{"compound": "AuBaSiGe2", "space_group": "I4mm", "method": "HSE06 hybrid DFT", "volume per atom [A^3/atom]": 21.7}
{"compound": "2H-TaSe2", "space_group": "P63/mmc", "system": "+1.6% uniaxial strain along [1-100]", "method": "r2SCAN+D3(BJ)", "volume per atom [A^3/atom]": 22.5, "experimental value": "unstrained TaSe2 (P63/mmc): volume = 21.58 Å³/atom (diffraction)"}
{"compound": "SnMgTe2", "space_group": "R-3m", "system": "at 1 GPa", "method": "DFT (PBEsol)", "volume per atom [A^3/atom]": 28.0}
{"compound": "Ga3AuSc2", "space_group": "P3m1", "method": "MACE-MPA-0 (machine-learned potential)", "volume per atom [A^3/atom]": 18.5}
{"compound": "HfAlC2", "space_group": "P4/mmm", "method": "DFT (PBEsol)", "volume per atom [A^3/atom]": 11.2}
{"compound": "magnesium molybdate", "space_group": "P2_1/c", "method": "BEEF-vdW", "volume per atom [A^3/atom]": 27.3, "experimental value": "MgMoO4 (C2/m): volume = 13.23 Å³/atom (293 K, diffraction)"}
{"compound": "CdHg3S2Te2", "space_group": "Amm2", "method": "r2SCAN meta-GGA", "volume per atom [A^3/atom]": 30.5}
{"compound": "B5P3AsSb", "space_group": "R3m", "method": "GFN1-xTB (tight binding)", "volume per atom [A^3/atom]": 13.1}